compound  space group  theory  remark  volume [Å³/atom]  experimental value
MgTe  R-3m  PET-MAD-S 1.6+D3(BJ) (machine-learned potential)  -  32.3  MgTe (P63mc): volume = 33.00 Å³/atom (diffraction)
Sr3YPd4  Cm  DFT-PBEsol  doubtful: it relaxed to a cell whose proportions differ from the given one's by over 8%  24.9  -
CsVI3  P6_3/mmc  DFT (r2SCAN)  not the ground state  40.6  volume = 38.72 Å³/atom (diffraction)
BeCdHgTe3  Cm  DFT-PBEsol  -  29.6  -
LiNbO3-type ZnSnO3  R3c  DFT-PBEsol  -  11.3  -
U2N3  P-3m1  SevenNet-l3i5 (machine-learned potential)  -  13.6  volume = 13.82 Å³/atom (diffraction)
Y2Cu3Ga2  C2/m  DFT (r2SCAN)  -  17.8  -
NbMo6  R-3m  PET-MAD-S 1.6 (machine-learned potential)  -  16.0  -
Si2Ge  P4_32_12  DFT (r2SCAN)  -  19.1  -
Ti3NiAgAl  I4/mmm  DFT-PBEsol  -  15.0  -
TiCoSi  P-62m  DFT-PBEsol  -  12.6  -
Zr4NbGa3  I4/mcm  DFT (r2SCAN)  -  19.2  -
Hf3V2W4  Immm  PET-MAD-S 1.6 (machine-learned potential)  -  17.2  -
CaAu2Zn5  Immm  DFT (r2SCAN)  -  18.1  -
BaMgAgAl  R3m  DFT (r2SCAN)  -  29.5  -
CaPdSeO6  P312  hybrid DFT (HSE06)  -  12.0  -